With r2SCAN meta-GGA, we obtain for CsPaF6 in No. 67 a volume of 19.8 Å³ per atom.
With r2SCAN+rVV10, we obtain for ZnTa2O6 in No. 149 a volume of 11.0 Å³ per atom. In the lab, ZnTa2O6 (Pbcn) shows a volume of 11.32 Å³/atom (diffraction).
Calculations on SmIr in No. 221 with r2SCAN meta-GGA yield a volume of 21.2 Å³ per atom.
With r2SCAN meta-GGA, we obtain for NaLiCoN in No. 47 a volume of 17.2 Å³ per atom.
With r2SCAN meta-GGA, we obtain for KCuGaF6 in P4/nmm a volume of 13.7 Å³ per atom. As measured, KCuGaF6 (P21/c) has a volume of 13.52 Å³/atom (diffraction).
Calculations on BaIr2Al2 in No. 139 with r2SCAN meta-GGA yield a volume of 20.9 Å³ per atom.
Calculations on CuCoMn2Se4 in No. 82 with r2SCAN meta-GGA yield a volume of 22.4 Å³ per atom.
Calculations on LiOH·H2O in No. 8 with r2SCAN+rVV10 yield a volume of 7.4 Å³ per atom. Experimentally, LiH3O2 (C2/m) has a volume of 7.59 Å³/atom (diffraction).
With r2SCAN meta-GGA, we obtain for B2O3 in No. 5 a volume of 27.3 Å³ per atom. As measured, B2O3 (P3121) has a volume of 9.05 Å³/atom (diffraction).
With r2SCAN+rVV10, we obtain for rock-salt PbSe a volume of 28.9 Å³ per atom. In experiments on it, the volume is 28.71 Å³/atom (diffraction).
Calculations on Gd2Y4O9 in No. 12 with DFT (PBE) yield a volume of 14.2 Å³ per atom.
With r2SCAN meta-GGA, we obtain for RaTiO3 in No. 36 a volume of 19.5 Å³ per atom.
With r2SCAN+U, we obtain for NbVF6 in P63/mmc a volume of 16.4 Å³ per atom.
Calculations on KRh3Bi2 in P6/mmm with r2SCAN meta-GGA yield a volume of 22.0 Å³ per atom.
Calculations on β-PbO2 in No. 136 with DFT (PBE) yield a volume of 14.8 Å³ per atom. Experiment gives PbO2 (P42/mnm) a volume of 13.87 Å³/atom (diffraction).
Calculations on SrMnP2 in No. 11 with r2SCAN meta-GGA yield a volume of 21.1 Å³ per atom.
With r2SCAN meta-GGA, we obtain for LaAsTe in Pnma a volume of 28.9 Å³ per atom. As measured, it has a volume of 28.05 Å³/atom (153 K, diffraction).
Calculations on C6H9PN2 in No. 8 with r2SCAN+D4 yield a volume of 13.7 Å³ per atom.
With r2SCAN meta-GGA, we obtain for Na2Cu6S5 in No. 119 a volume of 16.3 Å³ per atom.
With r2SCAN+rVV10, we obtain for Rb3HgBr5 in No. 140 a volume of 35.1 Å³ per atom.
Calculations on NaBiHgF6 in No. 143 with r2SCAN meta-GGA yield a volume of 13.0 Å³ per atom.
Calculations on BAs2O4F in No. 1 with DFT (PBE) yield a volume of 18.5 Å³ per atom.
Calculations on LaPtSn in No. 109 with r2SCAN meta-GGA yield a volume of 26.1 Å³ per atom. Measurements on LaPtSn (Pnma) find a volume of 23.63 Å³/atom (diffraction).
With DFT (PBE), we obtain for Ta3CoB6 in No. 38 a volume of 9.5 Å³ per atom.